First-principles data

Sb6S2Se2Te5 (C2/m), two-dimensional crystal, 1 ML | r2SCAN+D3(BJ) | calculated minimum direct band gap: 0.897 eV
Mg6ZrS8 (I4/mmm), Sb_S center (6-fold site), site fraction 1/16 | PBEsol | substitutional energy: 4.26 eV
YPdAs (P31m), Al_As center (next to 3 Pd and 6 Y), site fraction 1/9 | PET-MAD-S 1.6 (machine-learned potential) | substitutional energy: 1.80 eV
Sc2MnTeO8 (Cmmm) | r²SCAN | lattice constant a: 6.494 Å | cell parameter along the b axis: 6.799 Å | length of lattice vector c: 6.102 Å
Sc2RuAl3 (P63/mmc), (10-10)-oriented surface, d_slab = 4.6 Å | r2SCAN+SOC | DOS within ~0.2 eV of EF: 0.702 states/eV per atom
CoPTe (P21/c), (010)-oriented surface, d_slab = 8.7 Å | LDA | E_vac − EF: 5.02 eV
Pt4PdNi5 (P4/mmm) | HSE06 | calculated bandgap energy: 0.00 eV
strontium copper tungstate (I4/m) | r²SCAN | volume: 12.4 Å³ per atom [expt.: volume 12.40 Å³/atom (diffraction)]